First-principles data

With DFT (PBEsol), we obtain for monoclinic Ti₃VO₈ (Cm) ((001) biaxial strain, ε = -1%) a highest spin magnetic moment among all atomic sites of 0.652 μ_B, a strain energy per atom of 2.670 meV per atom and a mean in-plane stress (negative in compression) of -3.694 GPa.
Calculations on monoclinic InScO₃ (C2/m) (P = 2.5 GPa) with SevenNet-0 (machine-learned potential) yield an atomic volume of 12.8 Å³ per atom.
Calculations on cubic Mo₂AgTe₄ (Fd3̄m) with DFT (PBE) (remark: doubtful: it includes the strain energy of another functional's geometry) yield a ΔH_f of 0.08 eV atom⁻¹.
With DFT-LDA, we obtain for NbWMo2S8 (P-6m2) (at 0.5 GPa) an atomic volume of 17.1 Å³ per atom.
With DFT (PBEsol), we obtain for rhombohedral Hf₄ZrC₅ (R3̄m) ((0001) biaxial strain, ε = -2.25%) a mean density of states in a window of roughly ±0.2 eV centred on E_F of 0.143 states/eV per atom, a strain energy per atom of 22.05 meV per atom and a mean in-plane stress (negative in compression) of -13.06 GPa.
With DFT (PBE), we obtain for monoclinic LuScTa₂O₈ (P2) an atomic volume of 12.4 Å³ per atom.
With DFT-LDA, we obtain for CdHgSTe (Pmm2) a lowest ω_opt(Γ) (< 0 if imaginary) of 25.57 cm^-1.
With SevenNet-0 (machine-learned potential), we obtain for BaZnPF (P4/nmm) an atomic volume of 21.2 Å³ per atom. When it is measured, the volume is 20.42 Å³/atom (293 K, diffraction).
With GW (G0W0@PBE), we obtain for tetragonal BiOI a calculated band gap of 2.43 eV. As measured, it has a band gap of 1.89 eV (298 K, indirect, optical absorption).
With PBE+U, we obtain for CaGd2O4 (Fd-3m) a highest spin magnetic moment among all atomic sites of 6.840 μ_B.
With optB88-vdW, we obtain for trigonal GeBi₂Sb₂Te₇ (P3m1) ((0001) biaxial strain, ε = -1.6%) a hole conductivity effective mass (directional harmonic mean) of 0.111 mₑ, a strain energy per atom of 3.593 meV per atom and a mean in-plane stress (negative in compression) of -1.065 GPa.
Calculations on tetragonal K₂TaNbO₆ (P4/mmm) with PET-OMat-S (machine-learned potential) (remark: without LO-TO splitting) yield a top zone-centre optical mode of 788 cm^-1.
With r2SCAN meta-GGA, we obtain for rhombohedral HfZr₄O₁₀ (R3̄m) (P = 5 GPa) an atomic volume of 10.7 Å³ per atom.
With PET-OMat-S (machine-learned potential), we obtain for orthorhombic MoFe₂B₄ (Immm) ((100) biaxial strain, ε = +0.75%) a strain energy per atom of 1.696 meV per atom and a mean in-plane stress (negative in compression) of 4.386 GPa.
With DFT (PBE), we obtain for tetragonal Cs₂HgF₄ (I4/mmm) (P = 2 GPa) a calculated min. direct gap of 3.667 eV.
With EAM (force field), we obtain for tetragonal Fe₂PtNi₉ (P4/mmm) (remark: without LO-TO splitting) a top zone-centre optical mode of 309 cm^-1.
Calculations on monoclinic MgCdW₂O₈ (P2) with DFT (PBE) (remark: doubtful: it includes the strain energy of another functional's geometry) yield a ΔH_f of -2.18 eV atom⁻¹.
Calculations on cubic HoAs (Fm3̄m) ((110) biaxial strain, ε = -1.5%) with DFT (PBE) (remark: not the ground state) yield a magnetic moment per atom of 1.92 μB per atom.
Calculations on cubic Li₂CuSn (F4̄3m) with PET-OMat-S (machine-learned potential) yield a lowest ω_opt(Γ) (< 0 if imaginary) of 134.6 cm^-1.
Calculations on full-Heusler Co₂MnSi with DFT-LDA yield a ⟨v_F⟩ of 3.960 10⁵ m/s and a highest spin magnetic moment among all atomic sites of 2.841 μ_B. When it is measured, the ordered moment is 3.57 μB (Heusler, for Mn).
Calculations on rhombohedral TaNb₃VN₅ (R3m) (P = 2 GPa) with DFT (PBEsol) yield a mean density of states in a window of roughly ±0.2 eV centred on E_F of 0.524 states/eV per atom.
Calculations on orthorhombic SnGeO₄ (Pmn2₁) with DFT (PBE) yield a hole conductivity effective mass (directional harmonic mean) of 1.509 mₑ.
Calculations on monoclinic In₂Ga₃Al₃N₈ (Pm) (-1.5% equibiaxial strain in (001), other strain components zero) with DFT (PBEsol) yield a calculated min. direct gap of 1.097 eV.
Calculations on a 2D form of HfS₂ (in-plane ε_xx = ε_yy = -1.5%) with HSE06@PBE yield a calculated min. direct gap of 3.145 eV.